DFT results

Calculations on rock-salt CoO (space group Fm-3m) with derived from harmonic phonons (r2SCAN+U, with PBE+U's Born charges) yield a harmonic volumetric heat capacity at 298 K (r2SCAN+U) of 3.57 MJ/(m³·K).
Calculations on BaNb3O7 (space group I-4m2) (double counting: following, kelvin: 600) with PBEsol+DMFT at 600 K yield a magnetic-ion contribution to the states at the poorer edge of the DMFT gap (0 if there is no gap or a wide band sets it) of 0.0 %.
Calculations on SrGa2O4 (space group Cmcm) with r2SCAN yield a density of 6.20 g/cm³ and an atomization energy per atom of 4.99 eV per atom.
Calculations on Na2ZnSbCl (space group P6_3/mmc) with a learned potential, on a structure that the potential relaxed and DFT didn't yield a mean atomic volume of the structure optimised with a machine-learned potential and not with DFT of 24.97 Å³ per atom, an energy of formation ΔE_f from a machine-learned interatomic potential at the geometry optimized with that potential rather than DFT of -1.038 eV per atom and an energy relative to competing phases from a machine-learning potential, on a geometry optimized with the potential but not with DFT of 65 meV atom⁻¹.
With r2SCAN+rVV10, we obtain for LuIn4P5S20 (space group C2) a formation energy of -0.59 eV per atom.
With r2SCAN, we obtain for CrB-type ThRu an α_sol (flat surface) of 37 %, a localized surface plasmon resonance quality factor −ε_1/ε_2 at 633 nm of 0.00, an optical reflectance for 633 nm light of 61 % and a visible light transmission (VLT) at 10 nm film thickness of 14 %.
Calculations on MgAgBi (space group F-43m) with PBEsol with the coupling to phonons yield an electronic heat capacity coefficient γ_el of 1.86 mJ/(mol K²).
When Sr2InTaO6 (I4/m) is measured, the volume is 13.68 Å³/atom (diffraction). Calculations on Sr2InTaO6 (space group I4/m) with HSE06 yield an atomic volume of 13.4 Å³ per atom.
With r2SCAN, we obtain for RbRh2P2 (space group I4/mmm) a formation energy of -0.85 eV per atom.
Calculations on SrBeGe (space group P63/mmc) with r2SCAN+rVV10 yield a magnetic moment of 0.00 μ_B/atom.
Calculations on Li2Lu2YNi2 (space group Cmmm) with a learned potential, on a structure that the potential relaxed and DFT didn't yield a mean atomic volume of the structure optimised with a machine-learned potential and not with DFT of 21.08 Å³ per atom, an energy of formation ΔE_f from a machine-learned interatomic potential at the geometry optimized with that potential rather than DFT of -0.149 eV per atom and an energy relative to competing phases from a machine-learning potential, on a geometry optimized with the potential but not with DFT of 134 meV atom⁻¹.
Measurements on PbI2 (layered hexagonal, P-3m1) find a highest zone-centre phonon of 94.1 cm⁻¹ (film, 300 K, Raman). With r2SCAN+rVV10, harmonic, we obtain for lead iodide (PbI2) (space group Fm-3m) a r2SCAN wavenumber of the lowest Γ-point optical phonon (negative when imaginary) of 36 cm^-1, an ω_max(Γ) (r2SCAN, no LO-TO splitting) of 91 cm^-1, a softest cell-doubling zone-boundary phonon in r2SCAN (imaginary frequencies given as negative) of -32 cm^-1, a most negative vibrational frequency with the r2SCAN meta-GGA (0 if all frequencies are real) of -32 cm^-1 and an upper limit of the r2SCAN phonon spectrum of 104 cm^-1.